{"compound": "cubic AlP", "method": "PBEsol on HSE06 bands + spin-orbit coupling", "direction-averaged μ_e at 300 K [cm²/(V s)]": 520.4, "directionally averaged hole mobility at 300 K [cm²/(V s)]": 96.93, "measured": "electron mobility 80 cm²/(V s) (zincblende, 300 K, intrinsic)"}
{"compound": "YInN2", "space_group": "P-4m2", "method": "GW (G0W0 from PBE)", "calculated band gap [eV]": 1.27}
{"compound": "NiAs-type PtSb", "method": "LDA", "remark": "without LO-TO splitting", "highest Γ-point phonon frequency [cm-1]": 187}
{"compound": "AlLaSi", "space_group": "P-6m2", "method": "GGA-PBEsol", "remark": "doubtful", "300 K lattice-scattering resistivity in the basal plane [μΩ·cm]": 34.08, "phonon-limited resistivity along the c axis at 300 K [μΩ·cm]": 39.53, "λ_e-ph": 0.121, "electron mean free path (EMFP) at 300 K [nm]": 19.25}
{"compound": "Ti2ZrN3", "space_group": "P-3m1", "method": "r²SCAN", "atomic volume [A^3/atom]": 10.3}
{"compound": "zinc-blende GaP", "system": "P = 1 GPa", "method": "PBE+D3", "remark": "doubtful", "atomic volume [A^3/atom]": 20.2, "measured": "GaP (F-43m) at ambient pressure: volume 20.24 Å³/atom (diffraction)"}
{"compound": "Ta2VN3", "space_group": "P-6", "method": "r²SCAN", "enthalpy of formation [eV/atom]": -1.24}
{"compound": "rhombohedral AlLaO3", "space_group": "R-3c", "method": "WC", "calculated direct band gap [eV]": 3.923, "measured": "band gap 5.6 eV (single crystal, optical measurement)"}
{"compound": "NaNCO", "space_group": "R3m", "system": "under biaxial strain of +1% in the (0001) plane", "method": "r²SCAN", "lattice strain Δd/d_0 of the (0001) planes [%]": -0.475}
{"compound": "parascandolaite (MgKF3)", "system": "under biaxial strain of +0.8% in the (001) plane", "method": "GGA-PBEsol", "crystallographic density D_x [g cm⁻³]": 3.107, "⟨d_NN⟩ [Å]": 2.165, "shortest Mg–neighbor distance in the first coordination shell [Å]": 1.987, "distance from Mg to its farthest first-shell neighbor [Å]": 2.012, "lattice strain Δd/d_0 of the (001) planes [%]": -0.439, "measured": "unstrained MgKF3 (Pm-3m): density 3.2 g/cm³"}
{"compound": "BN", "space_group": "F-43m", "method": "GGA-PBEsol", "VRH shear modulus G [GPa]": 388.2, "VRH Young's modulus [GPa]": 872.0, "elastic constant C11 [GPa]": 792.2, "elastic constant C12 [GPa]": 182.3, "elastic constant C44 [GPa]": 456.2, "measured": "shear modulus 405 GPa (cubic, polycrystal, 298 K), Young's modulus 890 GPa (cubic), C11 820 GPa (cubic (c-BN)), C12 190 GPa (cubic (c-BN)), C44 480 GPa"}
{"compound": "Mo2NbTi", "space_group": "P2/m", "method": "GGA-PBEsol", "crystallographic density D_x [g cm⁻³]": 8.710, "⟨d_NN⟩ [Å]": 2.703, "cell parameter a [Å]": 2.794, "lattice parameter b [Å]": 4.380, "cell length c [Å]": 5.254, "conventional-cell β [deg]": 99.40}
{"compound": "L12 SnPt3", "space_group": "Pm-3m", "system": "P = 12 GPa", "method": "PET-OMAD-S (machine-learned potential)", "atomic volume [A^3/atom]": 15.2, "measured": "SnPt3 (Pm-3m) at ambient pressure: volume 16.00 Å³/atom (diffraction)"}
{"compound": "Li2ZrN2", "space_group": "P-3m1", "system": "+1.6% biaxial strain in the (0001) plane", "method": "GGA-PBE", "m_e* [m_e]": 0.81}
{"compound": "AlSb", "space_group": "F-43m", "method": "GGA-PBE", "atomic volume [A^3/atom]": 30.4, "measured": "volume 28.86 Å³/atom (diffraction)"}
{"compound": "NbTi2HfN4", "space_group": "P-6m2", "method": "GGA-PBEsol", "elastic constant C33 [GPa]": 610.8, "elastic constant C44 [GPa]": 114.6, "Poisson's ratio from the Hill-averaged bulk and shear moduli": 0.269, "longitudinal wave velocity of the polycrystalline aggregate [km s⁻¹]": 7.688, "transverse sound velocity v_t of the polycrystalline aggregate [km s⁻¹]": 4.322, "Debye temperature from elastic wave velocities [K]": 661.4}
{"compound": "rock-salt NaBr", "system": "ε = +2% along [001], all other strain components zero", "method": "GGA-PBEsol", "strain energy [meV/atom]": 0.814, "uniaxial stress (tension positive) [GPa]": 0.831}
{"compound": "Sn2Ni3P2", "space_group": "R-3m", "method": "PET-MAD-S 1.6 (machine-learned potential)", "elastic constant C44 [GPa]": 52.74, "Poisson's ratio from the Hill-averaged bulk and shear moduli": 0.341, "longitudinal wave velocity of the polycrystalline aggregate [km s⁻¹]": 4.507, "transverse sound velocity v_t of the polycrystalline aggregate [km s⁻¹]": 2.214, "Debye temperature from elastic wave velocities [K]": 296.5}
{"compound": "W2TaCN2", "space_group": "P-6m2", "method": "r²SCAN", "near-Fermi-level density of states (DOS, window half-width ≈ 0.2 eV) [states/eV per atom]": 0.294}
{"compound": "BeZn2S3", "space_group": "P3m1", "method": "GLLB-SC", "m_e* [m_e]": 0.25}
{"compound": "Pt", "space_group": "Fm-3m", "system": "+4.5% uniaxial deformation along [110]", "method": "r²SCAN", "atomic volume [A^3/atom]": 15.4, "measured": "unstrained Pt (Fm-3m): volume 15.08 Å³/atom (diffraction)"}
{"compound": "InCd", "space_group": "Fd-3m", "method": "r²SCAN", "calculated band gap [eV]": 0.00}
{"compound": "SrSe", "space_group": "Fm-3m", "system": "same cell size and shape as SrS", "method": "GGA-PBEsol", "⟨d_NN⟩ [Å]": 2.984, "mean distance between the selenium site and the 6 closest atoms [Å]": 2.984}
{"compound": "HfGeO4", "space_group": "I41md", "method": "GGA-PBEsol", "enthalpy of formation [eV/atom]": -2.63}
{"compound": "zinc-blende ZnTe", "method": "PET-OMAD-S (machine-learned potential)", "atomic volume [A^3/atom]": 28.0, "measured": "volume 28.22 Å³/atom (diffraction)"}
{"compound": "ordered In0.5Ga0.5N", "space_group": "P-4m2", "method": "GGA-PBEsol", "elastic constant C33 [GPa]": 220.0, "elastic constant C44 [GPa]": 105.0, "Poisson's ratio from the Hill-averaged bulk and shear moduli": 0.298, "empirical-model Hv [GPa]": 11.16, "longitudinal wave velocity of the polycrystalline aggregate [km s⁻¹]": 6.228, "transverse sound velocity v_t of the polycrystalline aggregate [km s⁻¹]": 3.340}
{"compound": "AlGa2As3", "space_group": "I-4m2", "system": "+0.75% uniaxial deformation along [100]", "method": "r²SCAN", "atomic volume [A^3/atom]": 22.9}
{"compound": "ordered Zn0.5Cd0.5S", "space_group": "P-4m2", "method": "GGA-PBE", "atomic volume [A^3/atom]": 22.9}
{"compound": "rock-salt LiCl", "system": "under biaxial strain of +3.6% in the (001) plane", "method": "PET-OMat-S (machine-learned potential)", "atomic volume [A^3/atom]": 17.8, "measured": "unstrained LiCl (Fm-3m): volume 17.00 Å³/atom (diffraction)"}
{"compound": "AgTi2", "space_group": "I4/mmm", "system": "under biaxial strain of +3% in the (001) plane", "method": "GGA-PBE", "atomic volume [A^3/atom]": 17.6}
{"compound": "CaAl2Se4", "space_group": "I-4", "method": "GGA-PBEsol", "remark": "without LO-TO splitting", "highest Γ-point phonon frequency [cm-1]": 384}
{"compound": "TiHf2N3", "space_group": "P-3m1", "method": "PET-OMAD-S (machine-learned potential)", "atomic volume [A^3/atom]": 10.7}